First-principles data

1. Rb2AcYS4 (P2/m): DFT (r2SCAN) highest zone-centre vibration of the computed cell 265.4 cm⁻¹
2. SrNb2O6 (strontium metaniobate) (Pbam): MACE-MPA-0 (machine-learned potential) energy of formation -2.94 eV per atom
3. HfTi3O8 (Pm): DFT (r2SCAN) volume 17.5 Å³ per atom
4. WMo3S8 (P-6m2): PET-OMAD-S+D3(BJ) (machine-learned potential) energy of formation -1.08 eV per atom
5. Al2CF2 (P-3m1): PET-MAD-S 1.6 (machine-learned potential) (remark: without LO-TO splitting) top optical phonon 810 cm⁻¹
6. In2SbBi (P-4m2): PET-OMAD-S (machine-learned potential) elastic constant C44 23.50 GPa, Poisson's ratio (Hill average) 0.293, longitudinal speed of sound in a polycrystal 3.044 km/s, transverse speed of sound in a polycrystal 1.647 km/s, elastic Debye temperature 165.4 K
7. Ti2S4Br3Cl (P1): rVV10 highest zone-centre vibration of the computed cell 551.5 cm⁻¹
8. Sr2BiBr2 (I4/mmm): GAM volume 39.5 Å³ per atom
9. AgPN2 (I-42d): LDA+U mean electron mass 0.53 electron masses
10. Ag2AuSn2 (P3m1): PET-OMat-S (machine-learned potential) elastic constant C11 61.82 GPa, elastic constant C12 76.21 GPa, elastic constant C13 54.47 GPa, elastic constant C33 79.27 GPa, elastic constant C44 3.69 GPa
11. WO3 (Pbcn), at 9 GPa: SevenNet-0 (machine-learned potential) volume 12.5 Å³ per atom [experimental value: WO3 (P21/c) at ambient pressure: volume 13.24 Å³/atom (diffraction)]
12. Rb2TlInO4 (P2/m): r²SCAN0 calculated smallest direct gap 3.697 eV
13. TaPt2 (Cmcm), +1.5% uniaxial deformation along [100], cell otherwise fixed: DFT (r2SCAN) lowest optical phonon at the zone centre (negative if imaginary) 47.19 cm⁻¹
14. Ta3TiW4 (Cmmm): DFT-LDA density of states within about 0.2 eV of the Fermi level 1.020 states/eV per atom
15. Co2FeAl (Fm-3m), +1.5% uniaxial strain along [111]: DFT-LDA calculated band gap 0.00 eV
16. BaHgAsH (P4/nmm): PET-MAD-S 1.6 (machine-learned potential) (remark: without LO-TO splitting) top optical phonon 741 cm⁻¹